Calculated properties

## Zr8Ga4CN3 (space group P-3m1, #164), point defect V_Zr (q = 0) (site 3 of 4), 48-atom supercell
HSE06 results
average DOS within approximately ±0.4 eV of the Fermi level: 0.298 states/eV per atom

## Mo7CrN8 (space group P3m1, #156), point defect In_Mo (site 3 of 3), 1 out of 14
TM results
average DOS within approximately ±0.4 eV of the Fermi level: 0.444 states/eV per atom
spin polarization near the Fermi level: -9.40 %
total spin magnetic moment of the cell: 0.942 μB
max. atomic spin moment ms: 1.600 μB

## MnGaGe (space group P4/nmm, #129), point defect Al_Ge, 1 out of 8
r²SCAN results
remark: doubtful: the cells may be in different spin or electronic states, so their differences needn't come from the stated change
average DOS within approximately ±0.4 eV of the Fermi level: 0.427 states/eV per atom
spin polarization near the Fermi level: 13.26 %
total spin magnetic moment of the cell: 19.02 μB
max. atomic spin moment ms: 2.704 μB

## LaRhSn3 (space group I4mm, #107)
optB88-vdW results
average DOS within approximately ±0.4 eV of the Fermi level: 0.362 states/eV per atom

## V3TaNb2C6 (space group P-1, #2), point defect W_Nb, 1 out of 4
HSE06 results
average DOS within approximately ±0.4 eV of the Fermi level: 0.318 states/eV per atom

## ε-tantalum nitride (space group P-62m, #189), point defect Ir_Ta (6-fold site), 1 out of 18
r2SCAN+rVV10 results
average DOS within approximately ±0.4 eV of the Fermi level: 0.132 states/eV per atom

## SrMgCu2Ga2 (space group C2/m)
r²SCAN results
average DOS within approximately ±0.4 eV of the Fermi level: 0.358 states/eV per atom

## WPt2 (space group Immm, #71), point defect In_W, 1 out of 9
HSE06 results
average DOS within approximately ±0.4 eV of the Fermi level: 0.395 states/eV per atom

## Ni2CuAl2 (space group R3m, #160), point defect V_Cu (q = 0), 35-atom supercell
r²SCAN results
average DOS within approximately ±0.4 eV of the Fermi level: 0.549 states/eV per atom

## In3O4 (space group I41/amd), Sn substituting for In (4-fold site), 1 in 12
BEEF-vdW results
average DOS within approximately ±0.4 eV of the Fermi level: 0.128 states/eV per atom

## Sn2Ge3C (space group Cm, #8), point defect Al_Ge (next to 1 Ge and 3 Sn), 1 out of 18
r2SCAN+SOC results
average DOS within approximately ±0.4 eV of the Fermi level: 0.090 states/eV per atom

## RuIr6Ni (space group P4/mmm), neutral Ir vacancy (next to 8 Ir and 4 Ni), 32-atom cell
PBEsol results
average DOS within approximately ±0.4 eV of the Fermi level: 1.117 states/eV per atom

## TaNb6C2N5 (space group P-6m2), O substituting for N (site 1 of 3), 20% O
HSE06 results
average DOS within approximately ±0.4 eV of the Fermi level: 0.200 states/eV per atom

## L12 trinickel aluminide
BEEF-vdW results
average DOS within approximately ±0.4 eV of the Fermi level: 0.943 states/eV per atom
spin polarization near the Fermi level: -29.94 %
max. atomic spin moment ms: 0.259 μB
observed: ordered moment = 0.075 μB (cubic Cu3Au type (L1_2), for Ni, magnetisation)

## Hf2MoGa5 (space group I4/mmm, #139), point defect V_Mo (q = 0), 32-atom supercell
SOGGA11 results
average DOS within approximately ±0.4 eV of the Fermi level: 0.449 states/eV per atom

## Y2Fe3Al (space group P63/mmc), neutral H interstitial, 36-atom cell
HSE06 results
remark: doubtful: the cells may be in different spin or electronic states, so their differences needn't come from the stated change
average DOS within approximately ±0.4 eV of the Fermi level: 0.477 states/eV per atom
spin polarization near the Fermi level: -27.45 %
total spin magnetic moment of the cell: 41.43 μB
max. atomic spin moment ms: 2.888 μB

## Nb3MoS7Se (space group R3m, #160), point defect V_S (q = 0) (site 7 of 7), 36-atom supercell
GAM results
average DOS within approximately ±0.4 eV of the Fermi level: 0.513 states/eV per atom

## La2IrRh2Hg (space group C2/m, #12)
HSE06 results
average DOS within approximately ±0.4 eV of the Fermi level: 0.510 states/eV per atom
alloy formation enthalpy from the R-3m parent compounds La2Rh3Hg and La2Ir3Hg: 0.775 meV atom⁻¹

## Ta4Ni3 (space group Cmmm), neutral Ta vacancy (14-fold site), 28-atom cell
HSE06 results
average DOS within approximately ±0.4 eV of the Fermi level: 0.670 states/eV per atom

## InGa4Bi (space group F-43m, #216)
HSE06 results
average DOS within approximately ±0.4 eV of the Fermi level: 0.424 states/eV per atom

## CaRu4Sn6 (space group I-42m, #121), point defect Al_Sn (site 1 of 2), 1 out of 18
HSE06 results
average DOS within approximately ±0.4 eV of the Fermi level: 0.458 states/eV per atom

## delafossite PtCoO2, point defect W_Pt, 1 out of 7
vdW-DF-cx results
average DOS within approximately ±0.4 eV of the Fermi level: 0.411 states/eV per atom
spin polarization near the Fermi level: 12.75 %
total spin magnetic moment of the cell: 1.574 μB

## TiVMo2N4 (space group P2/m, #10)
HSE06 results
average DOS within approximately ±0.4 eV of the Fermi level: 0.318 states/eV per atom

## Mg2ZrIr3 (space group P2/m)
SCAN+rVV10 results
average DOS within approximately ±0.4 eV of the Fermi level: 0.303 states/eV per atom